First-principles data

According to r²SCAN0, Li2TiMoO6 (R3) has a theoretical largest energy gap near the Fermi level of 4.921 eV and a theoretical energy gap between occupied and unoccupied states of 4.921 eV.
At the DFT-PBEsol level, Hf3Si3N8 (R3) shows a theoretical largest energy gap near the Fermi level of 2.630 eV and a theoretical energy gap between occupied and unoccupied states of 2.630 eV.
At the DFT-PBEsol level, a neutral Ta vacancy (site 1 of 2) in YScTa2O8 (P2) (24-atom cell) shows a theoretical largest energy gap near the Fermi level of 2.891 eV and a theoretical energy gap between occupied and unoccupied states of 0.000 eV.
According to HSE06+D3(BJ), a neutral Si self-interstitial in ordered Ge0.5Si0.5O2 (C222_1) (periodic cell with 24 atoms) has a theoretical largest energy gap near the Fermi level of 3.613 eV and a theoretical energy gap between occupied and unoccupied states of 3.613 eV.
According to PBEsol+D3(BJ), neutral interstitial H in quicklime (I4/mmm) (+3% biaxial strain in the (001) plane, 32-atom supercell) has a theoretical largest energy gap near the Fermi level of 3.144 eV and a theoretical energy gap between occupied and unoccupied states of 0.000 eV. When undoped CaO (NaCl type, Fm-3m) is measured, the band gap is 7.0 eV (approximate value).
At the DFT (LDA) level, alpha-molybdenum ditelluride ((0001) biaxial strain, ε∥ = +1%) shows a theoretical largest energy gap near the Fermi level of 0.641 eV and a theoretical energy gap between occupied and unoccupied states of 0.641 eV. Experiment gives unstrained MoTe2 (2H, P63/mmc) a band gap of 1.0 eV.
At the hybrid DFT (HSE06) level, a freestanding sheet of ordered WSe1.75S0.25 shows a theoretical largest energy gap near the Fermi level of 2.172 eV and a theoretical energy gap between occupied and unoccupied states of 2.172 eV.
According to r²SCAN+rVV10, ordered Hg0.5Zn0.5S (P3m1) has a theoretical largest energy gap near the Fermi level of 0.625 eV and a theoretical energy gap between occupied and unoccupied states of 0.625 eV.
According to DFT (r2SCAN), a neutral As self-interstitial in ordered AlAs0.5Sb0.5 (P3m1) (periodic cell with 36 atoms) has a theoretical largest energy gap near the Fermi level of 0.696 eV and a theoretical energy gap between occupied and unoccupied states of 0.000 eV.
At the DFT-PBE level, ordered Al0.25Ga0.75N (P3m1) shows a theoretical largest energy gap near the Fermi level of 2.360 eV and a theoretical energy gap between occupied and unoccupied states of 2.360 eV. As measured, Al0.25Ga0.75N (alloy, P63mc) has a band gap of 3.95 eV (film, 106 nm, 300 K, spectroscopic ellipsometry).
According to DFT-PBE, Ga2CS (P3m1) (at a (0001) biaxial strain of +2%, indices referred to the ordered structure's axes) has a theoretical largest energy gap near the Fermi level of 0.936 eV and a theoretical energy gap between occupied and unoccupied states of 0.936 eV.
According to DFT-PBEsol, a neutral In-on-Y antisite in YInGa2O6 (R3) (periodic cell with 40 atoms) has a theoretical largest energy gap near the Fermi level of 1.820 eV and a theoretical energy gap between occupied and unoccupied states of 1.820 eV.
At the HSE06@PBE level, a neutral O vacancy defect (next to 3 Ga and 1 Zn) in MgZnGa4O8 (F-43m) (periodic cell with 28 atoms) shows a theoretical largest energy gap near the Fermi level of 2.128 eV and a theoretical energy gap between occupied and unoccupied states of 2.128 eV. As measured, undoped Zn0.5Mg0.5Ga2O4 (alloy, spinel, Fd-3m) has an optical gap of 4.75 eV (single crystal, optical absorption).
At the r²SCAN+D3(BJ)-ATM level, germanium carbide (P3m1) shows a theoretical largest energy gap near the Fermi level of 2.153 eV and a theoretical energy gap between occupied and unoccupied states of 2.153 eV.
At the hybrid DFT (HSE06) level, ZnTlGaO4 (R3m) shows a theoretical largest energy gap near the Fermi level of 1.934 eV and a theoretical energy gap between occupied and unoccupied states of 1.934 eV.
At the DFT (LDA) level, BaZnAsF (P4/nmm) shows a theoretical largest energy gap near the Fermi level of 0.300 eV and a theoretical energy gap between occupied and unoccupied states of 0.300 eV.
According to DFT-PBEsol, O-site Cl (site 3 of 3) in low-temperature lithium arsenate (1/16 substitution) has a theoretical largest energy gap near the Fermi level of 2.526 eV and a theoretical energy gap between occupied and unoccupied states of 0.395 eV.
According to PBE0@PBE, ordered CsCl0.75Br0.25 (Pmmm) has a theoretical largest energy gap near the Fermi level of 6.786 eV and a theoretical energy gap between occupied and unoccupied states of 6.786 eV.
According to vdW-DF2, MoSSe (P-6m2) has a theoretical largest energy gap near the Fermi level of 0.648 eV and a theoretical energy gap between occupied and unoccupied states of 0.648 eV. Experimentally, MoSSe (P3m1) has an optical gap of 1.78 eV (film, 1 layer, 0 K, photoluminescence of the neutral exciton).
At the hybrid DFT (HSE06) level, a neutral As vacancy defect (site 2 of 3) in Al3PAs2 (C222) (periodic cell with 24 atoms) shows a theoretical largest energy gap near the Fermi level of 0.539 eV and a theoretical energy gap between occupied and unoccupied states of 0.000 eV.
At the HSE06@PBE level, Si-site Ge in willemite-II silicon nitride (1/12 substitution) shows a theoretical largest energy gap near the Fermi level of 5.168 eV and a theoretical energy gap between occupied and unoccupied states of 5.168 eV. Experimentally, undoped Si3N4 (amorphous) has a band gap of 5.0 eV (stoichiometric).
At the DFT-PBEsol level, Si-site Al in B20 ruthenium monosilicide (1/16 substitution) shows a theoretical largest energy gap near the Fermi level of 0.209 eV and a theoretical energy gap between occupied and unoccupied states of 0.000 eV. In experiments on undoped RuSi (P213), the band gap is 0.26 eV (electrical transport).
At the DFT (LDA) level, a neutral H interstitial in TiSn3O8 (Cmmm) (24-atom cell) shows a theoretical largest energy gap near the Fermi level of 2.120 eV and a theoretical energy gap between occupied and unoccupied states of 0.000 eV.
At the DFT-PBE level, YSi2TaO8 (I-4m2) shows a theoretical largest energy gap near the Fermi level of 3.374 eV and a theoretical energy gap between occupied and unoccupied states of 3.374 eV.